PBE predicts that cubic Co3SrO4 (Pm-3m, cubic) has a density of 5.792 g/cm³, a mean distance to the nearest neighbour of 2.275 Å, a lattice constant a of 4.549 Å and a mean distance from the Co site to its 6 nearest neighbours of 2.275 Å. revTPSS gives zinc-blende InSb (F-43m) (+3% biaxial strain in the (001) plane, other dimensions held) an energy relative to the unstrained cell of 14.27 meV/atom and a mean in-plane stress, positive in tension of 2.385 GPa. GFN1-xTB (tight binding) predicts that W3MoS6Se2 (P3m1) (-1.5% uniaxial strain along [11-20]) has a volume of 17.3 Å³ per atom. PBE gives trigonal Ta5ZrHf4Si6 (P3, trigonal) (biaxial ε∥ = +3.6%, (0001) plane) a calculated band gap of 0.00 eV. PBEsol predicts that tetragonal TiHfSr2O6 (I4/m, tetragonal) has a lattice constant a of 5.601 Å, a lattice constant c of 8.042 Å, a density of 6.552 g/cm³ and a mean distance to the nearest neighbour of 2.098 Å. GW (G0W0@PBE) gives α-GeSe a calculated smallest direct gap of 1.196 eV. In the lab, it shows a smallest direct gap of 1.15 eV (single crystal, room-temperature absorption). PBEsol gives anatase-type SnO2 a hole mass (harmonic mean over directions) of 3.398 m_e. PBE+D3(BJ) gives trigonal Al3B5N8 (P3m1, trigonal) (under an applied pressure of 1 GPa) a volume of 9.8 Å³ per atom. PBEsol gives tetragonal Nb2InCsO7 (P4/mmm, tetragonal) a density of 5.461 g/cm³, a mean distance to the nearest neighbour of 2.091 Å, a lattice constant a of 3.842 Å, a lattice constant c of 11.24 Å and a mean distance from the In site to its 12 nearest neighbours of 2.640 Å. PBEsol gives orthorhombic Pt2Fe3Re3 (Amm2, orthorhombic) (ε_[001] = -3%, uniaxial) a density of states within about 0.2 eV of the Fermi level of 0.777 states/eV per atom, a spin polarisation near the Fermi level of 42.84 %, a largest spin moment on one atom of 1.812 μB, an energy relative to the unstrained cell of 15.69 meV/atom and a uniaxial stress, positive in tension of -12.77 GPa. PBEsol predicts that trigonal AlGaN2 (P3m1, trigonal) (ε_[0001] = +2%, uniaxial) has a mean transverse strain of -0.366 %. BLYP predicts that a 2D sheet of HfSrTe6 has a calculated band gap of 0.00 eV.